Crystal	Symmetry	Case	Theory	Remark	Result	measured
SrIrRhO₆	P312	neutral vacancy on the oxygen sublattice (V_O), 27-site supercell	DFT-PBEsol	-	near-Fermi-level density of states (DOS, window half-width ≈ 0.4 eV) 0.703 states/eV per atom; total magnetic moment per cell 0.000 Bohr magnetons; largest on-site spin moment 0.000 Bohr magnetons	-
RuNiCu₂Al₄	Amm2	neutral vacancy on the ruthenium sublattice (V_Ru), supercell size: 32 atoms, reference: pure elements	DFT-HSE06	doubtful: it includes the strain energy of another functional's geometry	E_form 2.00 eV	-
TaMnIrRh	I-4m2	Cr substituting for Mn, 1 in 8	DFT-PBEsol	-	lattice parameter along the a axis 3.905 Å; c 7.451 Å; ⟨dNN⟩ (dopant site, 12-fold coordination) 2.723 Å; ΔV_atom/V_atom 0.040 %	-
ZnHfN₂	Fdd2	-	r²SCANh	-	calculated energy band gap 3.25 eV	-
Al₃As₂Sb	P6₃mc	(10-10) slab, 3.6 Å thick layer	DFT-HSE06	-	IP 5.53 eV	-
Ti₃Co₃RuAl	C222₁	-	r²SCAN+rVV10	-	near-Fermi-level density of states (DOS, window half-width ≈ 0.4 eV) 0.394 states/eV per atom; spin polarisation near the Fermi level 79.50 %; largest on-site spin moment 1.213 Bohr magnetons	-
full-Heusler NbNi₂Ga	-	tantalum dopant on a niobium site (Ta_Nb), sublattice concentration 1/8	DFT-r2SCAN	-	near-Fermi-level density of states (DOS, window half-width ≈ 0.4 eV) 0.603 states/eV per atom	-
Pt2PdTe6	-	(11-20) film, about 10 Å thick ({10-10} on the underlying hexagonal axes)	DFT-PBEsol	-	vacuum work function 4.87 eV	-
trirutile-type MgBi₂O₆	-	arsenic dopant on a bismuth site (As_Bi), x_As = 12.5%	DFT-r2SCAN	-	calculated ε(lowest unoccupied) − ε(highest occupied) 0.053 eV	-
La3Pd3Ge	-	(010) film, about 9 Å thick (on the ordered crystal's own axes), with Sc for the outermost La	DFT-PBEsol	-	near-Fermi-level density of states (DOS, window half-width ≈ 0.2 eV) 0.770 states/eV per atom	-
Ba₂RhIr₃Sn₄	P-4m2	neutral rhodium antisite on the tin site (Rh_Sn) (site 1 of 3), supercell size: 30 atoms, reference: pure elements	DFT (LDA)	doubtful: it includes the strain energy of another functional's geometry	E_form 1.79 eV	-
Cs₂TiP₂	Ibam	neutral hydrogen interstitial (Hᵢ), supercell size: 30 atoms, reference: pure elements	DFT-PBEsol	-	E_form 0.35 eV	-
HfIr2Zn	Fm-3m	neutral Zn vacancy, 32-atom cell, from the pure elements	DFT-PBEsol	-	E_form 2.49 eV	-
CaCu₇O₁₂	Im-3	neutral vacancy on the oxygen sublattice (V_O), supercell size: 40 atoms, reference: pure elements	MACE-MPA-0 (machine-learned potential)	-	E_form 0.70 eV	-
CoPdNi₂Si₄	Pm	-	DFT (LDA)	-	near-Fermi-level density of states (DOS, window half-width ≈ 0.4 eV) 0.294 states/eV per atom	-
PdTe₂ (palladium ditelluride)	Pnma	bromine dopant on a tellurium site (Br_Te) (site 2 of 2), sublattice concentration 1/16	DFT-r2SCAN	-	ΔE_sub 0.13 eV	-
HfGa2-type TiAl₂	-	nickel dopant on an aluminum site (Ni_Al) (next to 8 Al and 4 Ti), sublattice concentration 1/16	SOGGA	-	ΔE_sub -0.08 eV	-
CdHgOSe	Pca2₁	(100) slab, 10.0 Å thick layer	HSE12s+SOC	doubtful: this k-mesh is coarse for a metal	electron affinity (EA) 4.81 eV	-
HfV2O7	Pa-3	Ge substituting for V, 1 in 8	DFT-PBEsol	-	total magnetic moment per cell 1 Bohr magnetons; largest on-site spin moment 0.087 Bohr magnetons	-
Sr₃Bi₂ (tristrontium dibismuthide)	P-3m1	(11-20) slab, 11.2 Å thick layer	DFT-HSE06	-	calculated min. direct gap 0.557 eV	-
beta-Ti3Au	Pm-3n	-	HSE12s	-	near-Fermi-level density of states (DOS, window half-width ≈ 0.4 eV) 0.695 states/eV per atom	-
CaMnSb₂	P4/nmm	(101) slab, 7.9 Å thick layer	PBEsol+SOC	not the ground state	surface energy 0.59 J/m^2	-
CoPdNi	C2/m	-	PET-OMat-S (machine-learned potential)	-	average volume per atom 12.5 Å³ per atom	-
Nb₅AlSn₂	C2/c	tantalum dopant on a niobium site (Ta_Nb) (15-fold site), sublattice concentration 1/20	r²SCAN+SOC	doubtful: it includes the strain energy of another functional's geometry	ΔE_sub 0.22 eV	-
Mg₂CdHg₅S₈	I-42m	-	DFT-HSE06	-	mass density 5.878 g/cm^3; mean nearest-neighbour distance 2.520 Å; lattice parameter along the a axis 5.873 Å; c 23.27 Å; average distance between Cd and its 4 nearest neighbours 2.549 Å; average distance between Hg and its 4 nearest neighbours 2.564 Å	-
D024 TiPt3	P63/mmc	Hf substituting for Ti (site 2 of 2), 1 in 8	DFT-r2SCAN	-	ΔE_sub -0.81 eV	-
BeCu₂SiTe₄	I-42m	cadmium dopant on a copper site (Cd_Cu), x_Cd = 25%	r²SCAN+D3(BJ)-ATM	-	calculated ε(lowest unoccupied) − ε(highest occupied) 0.000 eV	-
CuAu-type copper indium sulfide	-	-	DFT-HSE06	-	lattice parameter along the a axis 3.949 Å; c 5.523 Å	a = 3.932, c = 5.498 Å (single crystal, single-crystal X-ray diffraction)
Mg3Co4Si4	I-43m	Zn substituting for Mg, 1 in 12	DFT-r2SCAN	-	lattice parameter along the a axis 6.834 Å; ⟨dNN⟩ (dopant site, 8-fold coordination) 2.696 Å; ΔV_atom/V_atom -0.385 %	-
Nb2Al3	C2/m	(100) surface, 10.4 Å film	DFT-PBEsol	-	near-Fermi-level density of states (DOS, window half-width ≈ 0.2 eV) 0.528 states/eV per atom	-
HfZrS₃Se	C2/m	-	DFT (LDA)	-	directional harmonic mean hole mass ⟨1/mh*⟩⁻¹ 0.280 m_e	-
CrRh₅	P-62m	(10-10) slab, 8.0 Å thick layer	MACE-MPA-0 (machine-learned potential)	-	surface energy 2.56 J/m^2	-